Simulation summary

Task: estimate the r2SCAN+rVV10 result for SbAsSe3 in P31, trigonal.
Answer: G-modulus 12 GPa and Young's modulus of elasticity 29 GPa

Task: estimate the r2SCAN+U result for Ga2Sc4Fe3Mn3O18 in Cm, monoclinic.
Answer: E_f -2.54 eV/atom

Task: estimate the DFT (r2SCAN) result for MgSc5Si in Cmcm, orthorhombic (remark: the magnetic order is undecided).
Answer: magnetization M 0.27 Bohr magnetons per atom

Task: estimate the the learned potential PET-MAD, at its own relaxed structure and not DFT's result for CuS in R-3m.
Answer: MLIP-relaxed volume 17.27 A^3/atom, formation energy ΔEf with structures relaxed and evaluated by a machine-learned interatomic potential -0.260 eV/atom and MLIP energy above competing phases (MLIP-relaxed structures) 23 meV/atom
In the lab, CuS (P63/mmc) shows a volume of 17.04 Å³/atom (diffraction). In the lab, CuS (hexagonal, P63/mmc) shows a formation enthalpy of -53 kJ/mol.

Task: estimate the DFT (r2SCAN) result for AlZnGeN3 in P21, monoclinic.
Answer: theoretical Eg 2.69 eV

Task: estimate the the RPA on the volume (on r2SCAN's orbitals) result for InLa3O6 in R-3, rhombohedral.
Answer: V_RPA 16.86 A^3/atom

Task: estimate the DFT (r2SCAN) result for PdFeP in Pnma, orthorhombic.
Answer: magnetization M 0.00 Bohr magnetons per atom

Task: estimate the DFT (r2SCAN) result for GaPdAg3O4 in P21/m, monoclinic.
Answer: crystal density 7.87 g/cm3, energy relative to the most stable decomposition products 39 meV/atom, cohesive energy per atom 3.78 eV/atom and Fermi-level density of states 0.20 per eV per atom

Q: What does hybrid DFT (HSE06) give for trizinc diphosphate in P-1, triclinic?
A: The theoretical Eg (direct) is 5.56 eV.

Q: What does r2SCAN+U give for Ni2PtO4 in Imma?
A: The E_f is -0.97 eV/atom.

Task: estimate the DFT (r2SCAN) result for pyrochlore bismuth platinate.
Answer: G-modulus 83 GPa and Young's modulus of elasticity 218 GPa

Task: estimate the DFT (r2SCAN) result for CrB-type GaSc.
Answer: V/N 19.9 A^3/atom
In the lab, it shows a volume of 19.98 Å³/atom (diffraction).

Q: What does r2SCAN+rVV10 give for AlY3Sb4 in P3m1, trigonal?
A: The V/N is 29.5 A^3/atom.

Q: What does DFT (r2SCAN) give for Pd11Ni2Sr5 in P-6m2, hexagonal (remark: the magnetic order is undecided)?
A: The maximum local moment m_max is 0.84 Bohr magnetons, the magnetisation μ0M is 0.07 T, the Fermi-level spin polarization magnitude is 52 % and the energy by which FM order is favored over the best competing order is 0.0 meV per magnetic atom.

Q: What does DFT (r2SCAN) give for Cd2BiAgS4 in Cmmm, orthorhombic?
A: The V/N is 21.2 A^3/atom.

Q: What does DFT (r2SCAN) give for Fe2Ac3Ge6 in P-4m2, tetragonal (remark: the magnetic order is undecided)?
A: The maximum local moment m_max is 2.64 Bohr magnetons, the magnetisation μ0M is 0.03 T, the Fermi-level spin polarization magnitude is 12 % and the energy by which FM order is favored over the best competing order is -52 meV per magnetic atom.

Task: estimate the DFT (r2SCAN) result for the (110) surface of CoRhGe in Cmcm.
Answer: E_surf 1.77 J m⁻²

Task: estimate the PBEsol+DMFT at 600 K with a fixed double counting, paramagnetic result for NbTiAs in Pnma, orthorhombic.
Answer: paramagnetic DMFT band gap 0.0 eV, DMFT mass enhancement 1.20, coefficient of the T-linear electronic heat capacity per formula unit in DMFT 5.1 mJ/(mol K²), max. local √⟨m_z²⟩ (DMFT) 1.71 Bohr magnetons and max. long-lived local moment mz (DMFT, PM phase) 0.10 Bohr magnetons

Q: What does r2SCAN+rVV10 give for ZrNiSe5 in C2/m, monoclinic (remark: the magnetic order is undecided)?
A: The maximum local moment m_max is 0.21 Bohr magnetons, the magnetisation μ0M is 0.01 T, the Fermi-level spin polarization magnitude is 35 % and the energy by which FM order is favored over the best competing order is 0.0 meV per magnetic atom.

Q: What does G0W0@r2SCAN (with r2SCAN's spin-orbit coupling added) give for gamma-indium sesquiselenide in P61, hexagonal?
A: The minimum vertical band gap from one-shot GW with spin-orbit coupling is 2.24 eV and the theoretical offset of the smallest direct gap above the band gap in G0W0 with SOC is 0.00 eV.

Task: estimate the r2SCAN+rVV10 result for WTiLa2S6 in P21/m, monoclinic.
Answer: E_f -1.82 eV/atom

Q: What does DFT (r2SCAN) give for CuPd4V2 in Immm, orthorhombic?
A: The maximum local moment m_max is 1.59 Bohr magnetons, the magnetisation μ0M is 0.00 T, the Fermi-level spin polarization magnitude is 0.00 % and the energy by which FM order is favored over the best competing order is -123 meV per magnetic atom.

Q: What does r2SCAN+rVV10 give for TiAlAs2 in Pmn21?
A: The crystal density is 4.65 g/cm3, the energy relative to the most stable decomposition products is 43 meV/atom, the cohesive energy per atom is 4.50 eV/atom and the Fermi-level density of states is 0.34 per eV per atom.

Task: estimate the r2SCAN+U result for Fe4O7 in C2/c, monoclinic.
Answer: V/N 10.2 A^3/atom